crystal  space group  system  functional  volume [Å³/atom]  lab value
ScTi3N5  Cmc21  -  DFT-r2SCAN  10.5  -
hafnium aluminum silicide HfAl3Si  Cmcm  -  DFT-r2SCAN  17.6  -
V2SiSe5  C2/m  -  r2SCAN+rVV10  22.2  -
barium copper nitride Ba4CuN3  P2/m  -  DFT-r2SCAN  26.8  -
ZrO2  P21/m  no spin  r2SCAN+rVV10  11.4  ZrO2 (P21/c): volume 11.72 Å³/atom (diffraction)
cobalt tungsten nitride Co3WN5  I4/mmm  -  DFT-r2SCAN  10.9  -
Y2Si5  P21/m  -  DFT-r2SCAN  20.0  -
copper(II) tungstate  P2/c  -  r2SCAN+U  11.0  CuWO4 (P-1): volume 11.02 Å³/atom (diffraction)
Sn4As2Se  R3m  -  r2SCAN+rVV10  25.9  -
Sr2AlSbO5  P4/nmm  -  DFT-r2SCAN  16.1  -
MnGa2  P4/mmm  -  DFT-r2SCAN  16.0  -
BPTeSe3  P1  -  r2SCAN+rVV10  23.9  -